Calculated properties

Q: What does GFN1-xTB (tight binding) give for GeSi5 (space group P3m1)?
A: The atomic volume is 22 Å3/atom.

Task: estimate the rev-vdW-DF2 result for AuKRbP (space group P2$_1$/m).
Answer: atomic volume 29 Å3/atom

Task: estimate the r2SCAN-L result for Nb2Tl (space group I4/mmm).
Answer: atomic volume 20 Å3/atom

Task: estimate the r2SCAN+SOC result for Al$_4$Cu$_4$Mo$_3$V (space group I4mm).
Answer: atomic volume 14 Å3/atom

Task: estimate the PBEsol result for CuLi$_4$ (space group I4/mmm).
Answer: atomic volume 16 Å3/atom

Task: estimate the N12 result for AlIn$_2$BAs$_4$ (space group Amm2) (+1.5% biaxial strain in the (001) plane).
Answer: atomic volume 23 Å3/atom

Task: estimate the r2SCAN result for Al$_2$ScN$_3$ (space group I$\bar{4}$m2) (-1% uniaxial strain along [001]).
Answer: atomic volume 12 Å3/atom

Q: What does LAK give for CdCa$_2$O$_3$ (space group P$\bar{3}$m1)?
A: The atomic volume is 14 Å3/atom.

Q: What does r2SCAN give for Cd$_2$BaCs$_2$Se$_4$ (space group C2/m) (+2.4% uniaxial strain along [100])?
A: The atomic volume is 36 Å3/atom.

Q: What does r2SCAN give for Sr3PbSe4 (space group P4/mmm) (-0.5% biaxial strain in the (001) plane)?
A: The atomic volume is 30 Å3/atom.

Q: What does PBEsol give for Sn$_3$PtBa (space group I4mm)?
A: The atomic volume is 26 Å3/atom.

Task: estimate the HSE12 result for In4GeS3 (space group I4/mmm) (-1% uniaxial strain along [100]).
Answer: atomic volume 22 Å3/atom

Q: What does PBEsol give for PdGaO2 (space group P63/mmc)?
A: The atomic volume is 11 Å3/atom.

Q: What does rVV10 give for ZrSb$_2$O$_6$F$_2$ (space group P$\bar{3}$m1)?
A: The atomic volume is 15 Å3/atom.

Q: What does MS-B86bl give for rocksalt CdS (+1% uniaxial strain along [111])?
A: The atomic volume is 21 Å3/atom.
Measurements on unstrained CdS (F-43m) find a volume of 24.81 Å³/atom (diffraction).

Task: estimate the HSE06 result for ZnHgCd$_4$Te$_6$ (space group P3m1).
Answer: atomic volume 34 Å3/atom

Q: What does r2SCAN+rVV10 give for Sn$_2$Ir$_2$Ba (space group I4/mmm)?
A: The atomic volume is 24 Å3/atom.

Q: What does rev-vdW-DF2 give for BeCu2SnSeS3 (space group P1)?
A: The atomic volume is 19 Å3/atom.

Q: What does AM05 give for SrGa2Si2 (space group P-3m1)?
A: The atomic volume is 22 Å3/atom.

Task: estimate the PBEsol result for MgC2 (space group C2/m).
Answer: atomic volume 12 Å3/atom

Task: estimate the r2SCAN+SOC result for MoP$_2$ (space group C2/m).
Answer: atomic volume 15 Å3/atom

Task: estimate the optB88-vdW result for rocksalt YN (+1.5% uniaxial strain along [001]).
Answer: atomic volume 15 Å3/atom
Experimentally, unstrained YN (Fm-3m) has a volume of 14.50 Å³/atom (diffraction).

Q: What does MACE-MPA-0 (machine-learned potential) give for LuYGe$_2$O$_7$ (space group C2)?
A: The atomic volume is 14 Å3/atom.

Task: estimate the MACE-MPA-0 (machine-learned potential) result for AlPd$_6$Y (space group P4/mmm).
Answer: atomic volume 17 Å3/atom

Q: What does r2SCAN give for YKS$_2$ (space group R3m)?
A: The atomic volume is 26 Å3/atom.
Measurements on YKS2 (R-3m) find a volume of 25.54 Å³/atom (293 K, diffraction).

Q: What does HSE06 give for GaIrO$_4$ (space group Cmmm)?
A: The atomic volume is 10 Å3/atom.

Q: What does MACE-MPA-0 (machine-learned potential) give for PdVSb (space group F$\bar{4}$3m) (at 2.5 GPa)?
A: The atomic volume is 19 Å3/atom.

Q: What does HSE06 give for ZnRu$_3$Si$_2$ (space group P4/mmm)?
A: The atomic volume is 13 Å3/atom.

Task: estimate the r2SCAN result for NiIn2 (space group Fm-3m) (+2% biaxial strain in the (001) plane).
Answer: atomic volume 20 Å3/atom

Q: What does vdW-DF-cx give for AuMoV$_2$ (space group P4/mmm)?
A: The atomic volume is 15 Å3/atom.

Q: What does LDA give for Ag$_2$CaSe$_2$ (space group P$\bar{3}$m1)?
A: The atomic volume is 21 Å3/atom.

Task: estimate the OFR2 result for L12 Ni$_3$Si.
Answer: atomic volume 10 Å3/atom